Calculated properties

- otavite (cadmium carbonate), at a pressure of 6 GPa: LDA theoretical minimum direct band gap 4.032 eV
- NaCuGaBO$_4$ (No. 82), fixed CuAgGaBO$_4$ cell: MS1 theoretical minimum direct band gap 0.672 eV
- BaGeF4 (P4/mmm): N12-SX theoretical minimum direct band gap 6.077 eV
- Cd5S4Se (R3m), at 2 GPa: r2SCAN theoretical minimum direct band gap 1.250 eV
- Na2Ga2OSe3 (C2), -1% uniaxial strain along [010]: PBEsol+D3 theoretical minimum direct band gap 1.915 eV
- Cd2SnSiP4 (I-4), +2.4% biaxial strain in the (110) plane: mBEEF theoretical minimum direct band gap 1.382 eV
- Zr2CN4 (P-3m1): GLLB-SC theoretical minimum direct band gap 3.902 eV
- ordered Mg$_{0.25}$Zn$_{0.75}$Se (No. 156): evGW0@r2SCAN theoretical minimum direct band gap 3.034 eV
- ordered Cd$_{0.25}$Zn$_{0.75}$O (No. 115), +0.5% strain applied along the [001] axis: r2SCAN theoretical minimum direct band gap 0.649 eV [observed: Cd0.25Zn0.75O (alloy, P63mc): band gap = 2.46 eV (film, near-band-edge luminescence)]
- wurtzite zinc telluride: HSE06 theoretical minimum direct band gap 2.281 eV [observed: ZnTe (P63mc): band gap = 2.3 eV (nanostructure, micro-photoluminescence of single nanowires at room temperature)]
- TiSiC2 (P-4m2), at 1.5 GPa: HSE06 theoretical minimum direct band gap 1.542 eV
- BeCd$_3$S$_2$Se$_2$ (No. 160), (10$\bar{1}$0) in-plane biaxial strain of +0.5%: RS-DDH theoretical minimum direct band gap 1.949 eV
- In2Ga2AlP5 (R3m): sX-LDA theoretical minimum direct band gap 1.294 eV
- ordered Ge$_{0.125}$Si$_{0.875}$ (No. 215), +1.2% strain applied along the [111] axis: HSE06 theoretical minimum direct band gap 0.953 eV
- HgTlAlSeTe3 (P1): DD-RSH-CAM theoretical minimum direct band gap 1.246 eV
- ordered Cd$_{0.75}$Zn$_{0.25}$S$_{0.75}$Se$_{0.25}$ (No. 156): mBJ theoretical minimum direct band gap 2.224 eV
- mercuric iodide (No. 36), at a pressure of 1 GPa: r2SCAN+D3(BJ) theoretical minimum direct band gap 2.082 eV [observed: HgI2 (tetragonal, P42/nmc) at ambient pressure: band gap = 2.13 eV (300 K, direct)]
- BiTeF (No. 166): mBJ theoretical minimum direct band gap 1.593 eV
- NaLiZnO2 (P3m1): r2SCAN theoretical minimum direct band gap 2.326 eV
- RbYS$_2$ (No. 166): HSE06 theoretical minimum direct band gap 4.013 eV
- Sn$_3$Ge$_2$Si (No. 44): HSE06 theoretical minimum direct band gap 0.352 eV, hole conductivity effective mass (directional harmonic mean) 0.045 m_0
- Li2InGaTe4 (I-42m): HSE06 theoretical minimum direct band gap 1.598 eV, hole conductivity effective mass (directional harmonic mean) 0.372 m_0
- Pb3HgSe2Te2 (R3m): HSE06 theoretical minimum direct band gap 1.289 eV
- BaPbBO$_3$Br (No. 143), (0001) in-plane biaxial strain of -1.2%: r2SCAN theoretical minimum direct band gap 4.516 eV
- Al$_3$PAs$_2$ (No. 156), (0001) in-plane biaxial strain of +1.6%: r2SCAN theoretical minimum direct band gap 2.465 eV
- ZnB2GeO6 (No. 148): rMGGAC theoretical minimum direct band gap 5.436 eV
- ordered Mg$_{0.2}$Cd$_{0.8}$S$_{0.4}$Se$_{0.6}$ (No. 44), (001) in-plane biaxial strain of +3%: HSE06 theoretical minimum direct band gap 1.910 eV
- ordered Mg$_{0.25}$Hg$_{0.75}$Se$_{0.25}$Te$_{0.75}$ (No. 160): HISS theoretical minimum direct band gap 0.498 eV, hole conductivity effective mass (directional harmonic mean) 0.118 m_0
- NaHgInBr$_6$ (No. 149): HSE06 theoretical minimum direct band gap 3.151 eV
- TiSi$_3$C$_4$ (No. 160), at a pressure of 4 GPa: RS-DDH theoretical minimum direct band gap 2.274 eV
- SnSi$_2$ (No. 119), at a pressure of 2 GPa: HSE06 theoretical minimum direct band gap 0.825 eV
- ZnTl$_2$SnAs$_4$ (No. 121): r2SCAN50 (remark: doubtful: the run may have ended in a false, metastable or unconverged electronic or spin state) theoretical minimum direct band gap 0.548 eV